We ran r2SCAN on NaBiTi2O6 (R3) (+1.6% uniaxial strain along [0001], other dimensions held) and found that its lowest zone-center optical phonon frequency (negative if imaginary) is 90.06 cm⁻¹, its direction-averaged optical dielectric constant is 5.795, its polarization-averaged long-wavelength refractive index is 2.407 and its birefringence (ne − no) is -0.232. Experiment gives Na0.5Bi0.5TiO3 (alloy, R3c) a refractive index of 2.346 (film, at 2066 nm, ellipsometry). We ran PBE on InAsO4 (Cmcm) and found that its atomic volume is 14 Å³/atom. We ran PBEsol on K3ZnCl5 (I4/mcm) and found that its formation energy is -1.7 eV per atom. When AlNbO4 (P21/c) is calculated with r2SCAN, the a is 4.805 Å, the unit-cell edge length b is 4.869 Å, the c is 4.828 Å, the mass density is 5.410 g cm⁻³, the nearest-neighbor distance averaged over all atoms is 1.913 Å and the conventional-cell β is 91.92 degrees. When L12 VPt3 (on the lattice of VZn3) is calculated with PBE, the magnetic moment is 0.3 μB/atom. In the lab, unstrained VPt3 (Pm-3m) shows a saturation moment per atom of 0.025 μB (4.2 K, high-field magnetization to 150 kOe). We ran PBE on KFe2S6 (Fd-3m) (remark: not the ground state) and found that its near-Fermi-level density of states (DOS, window half-width ≈ 0.4 eV) is 0.805 states/eV per atom, its spin polarization near EF is -31.09 % and its maximum spin magnetic moment on a single atom is 1.757 μB. We ran r2SCAN on Rb2V8O17 (C2/m) and found that its maximum spin magnetic moment on a single atom is 1.260 μB. We ran vdW-DF-cx on monoclinic LiYO2 and found that its theoretical energy gap is 4.2 eV. When SnSiC2 (P3m1) (P3m1 order with 12% unlike pairs) is calculated with PBEsol, the energy difference ΔE with respect to the P3m1 arrangement having 25% dissimilar-atom pairs is 6.082 meV/atom. We ran rev-vdW-DF2 on half-Heusler TiNiSn (F-43m) (+2.25% biaxial strain in the (001) plane) and found that its strain energy per atom is 12.81 meV/atom and its average in-plane stress (tensile positive) is 5.004 GPa. We ran PBE on KGdCr2O6 (P4/mmm) (-4.5% biaxial strain in the (001) plane, other dimensions held) and found that its magnetic moment is 1.1 μB/atom. When InP (-4.5% biaxial strain in the (001) plane) is calculated with PBE, the lowest zone-center optical phonon frequency (negative if imaginary) is 294.3 cm⁻¹. When Ca2Pb3Ga3 (P-4m2) is calculated with PBEsol, the theoretical energy gap is 0.0 eV. We ran PBEsol on HfMoCN (P3m1) (-3% biaxial strain in the (0001) plane, other dimensions held) and found that its near-Fermi-level density of states (DOS, window half-width ≈ 0.2 eV) is 0.337 states/eV per atom, its avg. Fermi velocity vF is 3.726 10⁵ m/s, its strain energy per atom is 49.19 meV/atom and its average in-plane stress (tensile positive) is -24.99 GPa. When TaVN2 (Amm2) is calculated with MACE-MPA-0 (machine-learned potential), the atomic volume is 10 Å³/atom. We ran GFN1-xTB (tight binding) on In4PAs3 (R3m) (+2.4% uniaxial strain along [11-20]) and found that its atomic volume is 28 Å³/atom. We ran PBE on ScIn2AlN4 (P-42m) and found that its formation energy is -0.6 eV per atom. When SrCuFeO3 (P2/m) is calculated with rigid-ion Morse (force field) (remark: doubtful: it relaxed to a cell whose proportions differ from the given one's by over 8%), the atomic volume is 13 Å³/atom. We ran PBEsol on TaMnGa2 (Cmmm) and found that its near-Fermi-level density of states (DOS, window half-width ≈ 0.2 eV) is 0.569 states/eV per atom, its spin polarization near EF is 8.58 % and its maximum spin magnetic moment on a single atom is 2.658 μB. We ran PBE on W3Co20B6 (Fm-3m) and found that its a is 10.48 Å. We ran WC on In3GaTe2Se2 (F222) (-1% uniaxial strain along [001]) and found that its atomic volume is 28 Å³/atom. When Co2Cu (I4/mcm) (at 3 GPa) is calculated with PET-OMat-S (machine-learned potential), the atomic volume is 12 Å³/atom. When Rb3Fe2ZnF9 (P63/mmc) is calculated with PBE+U, the theoretical band gap on the k-point mesh, which may exceed the true gap (0 if below 0.1 eV) is 2.77 eV. We ran r2SCAN on Hf4W2SiGeO16 (P-4m2) (remark: doubtful: it includes the strain energy of another functional's geometry) and found that its formation energy is -2.7 eV per atom. We ran RPBE on MnP-type CrAs and found that its near-Fermi-level density of states (DOS, window half-width ≈ 0.2 eV) is 0.434 states/eV per atom, its spin polarization near EF is -10.53 % and its maximum spin magnetic moment on a single atom is 2.412 μB. When it is measured, the ordered moment is 1.7 μB (orthorhombic MnP-type, powder, for Cr, neutron diffraction). We ran PBE on LiGeNbO5 (Pnma) (remark: doubtful) and found that its effective mass of electrons is 1.87 mₑ. When Ge2N2O (Cmc21) is calculated with PET-OMat-S+D3(BJ) (machine-learned potential), the polycrystalline shear modulus in the Voigt-Reuss-Hill approximation is 59.40 GPa and the Young's modulus (Voigt–Reuss–Hill average) is 135.1 GPa. When YGaO3 (R32) is calculated with SevenNet-l3i5+D3(BJ) (machine-learned potential) (remark: without LO-TO splitting), the ω_max(Γ) is 623 cm⁻¹. We ran GW (G₀W₀@PBEsol) on 4H-SiC (P63mc) (+4.5% biaxial strain in the (0001) plane) and found that its theoretical energy gap is 2.6 eV. When unstrained SiC (4H, P63mc) is measured, the band gap is 3.2 eV (indirect). When Si3C (P3m1) (at 3 GPa) is calculated with PBEsol, the near-Fermi-level density of states (DOS, window half-width ≈ 0.4 eV) is 0.263 states/eV per atom. When Ta2CS (Amm2) (+2.4% biaxial strain in the (001) plane) is calculated with PBEsol (remark: doubtful: the average over energy may be far from the value at the Fermi level itself, and can even change the other way), the near-Fermi-level density of states (DOS, window half-width ≈ 0.4 eV) is 0.320 states/eV per atom. When MnFe2Pt4Ni5 (P4mm) (-1.5% uniaxial strain along [001]) is calculated with PBEsol, the near-Fermi-level density of states (DOS, window half-width ≈ 0.4 eV) is 0.917 states/eV per atom, the spin polarization near EF is -32.68 %, the maximum spin magnetic moment on a single atom is 3.425 μB, the strain energy per atom is 1.477 meV/atom and the uniaxial stress (+ tensile, − compressive) is -2.466 GPa.